Crystal & Symmetry & System & Functional & Computed band gap [eV] & lab value \\
\hline
Cd₂AsI & I4̄2d & - & DD-RSH-CAM & 1.74 & - \\
MgCd₄S₂Se₃ & R3m & - & r2SCAN & 1.34 & - \\
ZrSiC₂ & P3m1 & at 5 GPa & LDA & 0.87 & - \\
ScInN2 & R-3m & +1.5% biaxial strain in the (0001) plane, other dimensions held & TASK & 1.99 & - \\
Ca₄AuGa & P4/mmm & - & HSE06 & 0.00 & - \\
Sr₂AuO₂Br & R3̄m & on the lattice of Sr2AuO2Cl & r2SCAN & 2.81 & - \\
SrSO4 & I41/amd & - & PBEsol+D3 & 5.60 & - \\
YPtAs & P63mc & - & TPSS & 0.00 & - \\
K2Sb2STe2Se & P1 & - & r2SCAN & 1.25 & - \\
yttrium orthoniobate & Cmmm & - & HSE06 & 3.88 & YNbO4 (monoclinic fergusonite, C2/c): band gap 4.55 eV (powder, UV-vis diffuse reflectance) \\
Pt₂AuAl & P4/mmm & - & HSE12 & 0.00 & - \\
tin monotelluride & Pnma & -3% biaxial strain in the (100) plane & rVV10 & 0.00 & unstrained SnTe (rock salt): band gap 0.18 eV (300 K, direct) \\